Formula	Symmetry	System	Functional	Remark	Result	measured
L12 TiPd3	Pm-3m, #221	-	rVV10	-	volume per atom 15.4 A^3/atom	volume 13.94 Å³/atom (diffraction)
ordered Sc0.5In0.5N	R-3m, #166	-	r2SCAN	-	directionally averaged hole effective mass (harmonic mean) 0.425 m_0	-
GeC	P42/mnm, #136	-	HSE06	-	calculated band gap E_g 3.04 eV	-
CsInRuH6	P312, #149	-	HSE06	-	formation energy per atom -0.21 eV/atom	-
β-PbO2	-	uniaxially strained by -1.5% along [100]	r2SCAN	doubtful: the gap is so narrow that the bands may be crossed or inverted	calculated band gap E_g 0.03 eV	unstrained PbO2 (β, P42/mnm): optical gap 1.7 eV
cristobalite-type BAsO4	I-4	+2.4% biaxial strain in the (110) plane, other dimensions held	r2SCAN	without LO-TO splitting	maximum zone-center phonon frequency (no LO-TO splitting) 982 cm^-1	-
Ti4Zn	I4/mmm, #139	ε_biax = -2.4% in the (100) plane	optB86b-vdW	-	DOS within ~0.2 eV of E_F 1.291 states/eV per atom	-
TiTaN	P4/mmm, #123	-	PBEsol	-	electrical resistivity at 300 K 18.1 μΩ·cm	-
Ga4AlN2As3	R3m, #160	ε_biax = +1% in the (0001) plane	HSE06	-	calculated band gap E_g 0.00 eV	-
AlB2-type CaSi2	-	-	LDA	-	volume per atom 19.4 A^3/atom	CaSi2 (P-3m1): volume 22.25 Å³/atom (diffraction)
MoAgZn2	P4/mmm	-	RPA@r2SCAN	-	formation energy per atom 0.02 eV/atom	-
Al5N2P2Sb	R3m	+0.75% uniaxial strain along [11-20]	PBEsol	without LO-TO splitting	maximum zone-center phonon frequency (no LO-TO splitting) 697 cm^-1	-
MgCdSe2	P-4m2	-1.5% biaxial strain in the (100) plane	PBEsol	-	volume per atom 26.7 A^3/atom	-
V3S2	I4/mmm	at 6 GPa	HSE06+D3(BJ)	-	lowest zone-center optical phonon frequency (negative if imaginary) 137.5 cm^-1	-
LaAuGa6	P4/mmm, #123	-	PBEsol	-	single-crystal elastic constant C33 139.9 GPa; single-crystal elastic constant C44 48.90 GPa; VRH Poisson's ratio 0.302; v_L (polycrystal) 4.080 km/s; aggregate shear-wave velocity V_S 2.172 km/s; Debye characteristic temperature from elastic data 269.4 K	-
GaAl2N3	I-4m2, #119	[100] axis strained by +2.4%, remaining dimensions unchanged	PET-OMat-S (machine-learned potential)	-	strain energy E_s 7.090 meV per atom; σ (uniaxial, tension positive) 8.468 GPa	-